Simulation summary

compound & symmetry & case & functional & remark & result & observed \\
\hline
trigonal MgCdS2 & P3m1 & +1.5% uniaxial strain along [0001] & PET-OMAD-S+D3(BJ) (machine-learned potential) & - & atomic volume 23.1 Å^3/atom & - \\
antifluorite K2S & - & - & PBE & doubtful & directionally averaged hole effective mass (harmonic mean) 3.116 m0 & - \\
Ag & - & +1.5% biaxial strain in the (001) plane & LDA & - & ab-plane ρ × λ 8.226 10⁻¹⁶ Ω m²; ρλ along the c-axis 8.304 10⁻¹⁶ Ω m²; strain energy per atom 1.492 meV per atom; average in-plane stress (tensile positive) 1.177 GPa & - \\
Mg8Sn3Si & Pm-3m & - & PBE & - & E_form -0.17 eV atom⁻¹ & - \\
rock-salt TiN & Fm-3m & - & PBEsol & - & density of states within about 0.4 eV of the Fermi energy 0.402 states/eV per atom; directionally averaged bare plasma frequency 7.923 eV; ρ × λ (directional average) 5.940 10⁻¹⁶ Ω m² & plasma energy 7 eV \\
CsCl-type PdMg & - & - & PET-OMAD-S (machine-learned potential) & - & atomic volume 15.5 Å^3/atom & volume 15.78 Å³/atom (diffraction) \\
zinc-blende ZnS & F-43m & - & PBEsol & - & crystal density 4.205 g/cm^3; average nearest-neighbor distance 2.321 Å; length of lattice vector a 5.359 Å; S-site bond length averaged over the 4 nearest neighbours 2.321 Å & density 4.04 g/cm³ (sphalerite, 298 K), a = 5.4 Å (sphalerite 3C, cubic cell) \\
cubic LaLu3S4 & Pm-3m & - & PBE & - & density of states within about 0.4 eV of the Fermi energy 0.434 states/eV per atom; LaS–LuS mixing energy (Fm-3m endmembers as reference) 88.52 meV per atom & - \\
LiF & Fm-3m & - & PBEsol & - & computed bandgap 9.14 eV & band gap 13.6 eV (direct, at zone centre) \\
zinc-blende SiGe & - & +0.5% biaxial strain in the (001) plane & LDA & - & computed bandgap 0.41 eV & Si0.5Ge0.5 (alloy, amorphous): optical gap 1.43 eV (film, hydrogenated a-Si,Ge:H, about 50 at.% Ge, magnetron sputtered, Tauc plot) \\
trigonal GaAlP2 & P3m1 & - & PBEsol+D3(BJ) & - & atomic volume 20.1 Å^3/atom & - \\
otavite (CdCO3) & R-3c & - & SevenNet-0+D3(BJ) (machine-learned potential) & - & E_form -1.43 eV atom⁻¹ & formation enthalpy -750.6 kJ/mol (otavite, 298 K) \\
rock-salt PbSe & Fm-3m & -1% uniaxial strain along [001] & LDA & - & atomic volume 26.8 Å^3/atom & unstrained PbSe (Fm-3m): volume 28.67 Å³/atom (298 K, diffraction) \\
cubic BAs & F-43m & - & PBE & - & isotropic Poisson ratio (VRH) 0.140; estimated Vickers hardness (empirical correlation) 18.89 GPa; longitudinal sound velocity vl (polycrystalline) 7.661 km s⁻¹; polycrystalline transverse sound velocity 4.958 km s⁻¹; ΘD (elastic) 672.2 K & Poisson's ratio 0.22 (cubic), microindentation hardness 19 GPa, Debye temperature 668 K (single crystal, calorimetric, low-temperature heat capacity) \\
HfSnC2 & P-4m2 & - & PET-MAD-S 1.6 (machine-learned potential) & - & elastic tensor component C44 63.07 GPa; isotropic Poisson ratio (VRH) 0.332; longitudinal sound velocity vl (polycrystalline) 5.098 km s⁻¹; polycrystalline transverse sound velocity 2.557 km s⁻¹; ΘD (elastic) 338.8 K & - \\
rock-salt TaC & Fm-3m & at 2.5 GPa & PET-OMAD-S (machine-learned potential) & - & bulk modulus B 318 GPa & TaC (Fm-3m) at ambient pressure: bulk modulus 330 GPa (298 K, isothermal) \\
anti-CdI2-type Ag2O & - & - & PBEsol & - & ab-plane ρ × λ 10.19 10⁻¹⁶ Ω m²; ρλ along the c-axis 9.978 10⁻¹⁶ Ω m² & - \\
hexagonal HfZrN2 & P-6m2 & - & PET-MAD-S 1.6 (machine-learned potential) & - & atomic volume 11.8 Å^3/atom & - \\
AlB2-type TaB2 & - & - & r2SCAN & - & ρ × λ (directional average) 5.833 10⁻¹⁶ Ω m²; ab-plane ρ × λ 5.904 10⁻¹⁶ Ω m²; ρλ along the c-axis 5.696 10⁻¹⁶ Ω m²; isotropic Poisson ratio (VRH) 0.230; longitudinal sound velocity vl (polycrystalline) 6.950 km s⁻¹; polycrystalline transverse sound velocity 4.117 km s⁻¹ & - \\
hexagonal close-packed Ti & - & -1.6% biaxial strain in the (0001) plane & PBEsol & - & softest optical mode frequency at q = 0 (negative if unstable) 122.1 cm^-1; 300 K lattice-scattering resistivity in the basal plane 46.94 micro-ohm cm; ρc (phonon-limited, 300 K) 41.35 micro-ohm cm; EPC constant λ 0.536; electronic MFP λe (T = 300 K) 2.909 nm & unstrained Ti (P63/mmc): electron–phonon coupling constant 0.38 (by McMillan's formula, from Tc and Debye temperature, mu* = 0.13); unstrained Ti (hexagonal, P63/mmc): resistivity 45.4 μΩ cm (single crystal, in the basal plane, 298 K), resistivity 48 μΩ cm (single crystal, along c, 298 K) \\
T2-MgAl2C2 & - & - & PBEsol & - & computed lowest direct band-gap energy E_dir 2.897 eV & - \\
tetragonal Sc3AlN4 & I4/mmm & -1% biaxial strain in the (001) plane & MACE-MPA-0 (machine-learned potential) & - & strain energy per atom 2.904 meV per atom; average in-plane stress (tensile positive) -4.424 GPa & - \\
hexagonal HfGeN2 & P-6m2 & - & LDA & doubtful: it includes the strain energy of another functional's geometry & E_form -0.91 eV atom⁻¹ & - \\
face-centered cubic Li & - & - & PET-OMAD-S (machine-learned potential) & - & shear modulus (VRH average) 6.42 GPa; Hill Young's modulus EH 16.61 GPa; elastic tensor component C11 17.18 GPa; elastic tensor component C12 11.55 GPa; elastic tensor component C44 11.04 GPa; isotropic Poisson ratio (VRH) 0.294 & Li (Im-3m): Young's modulus 12 GPa, Poisson's ratio 0.362; Li (bcc, Im-3m): shear modulus 4.3 GPa \\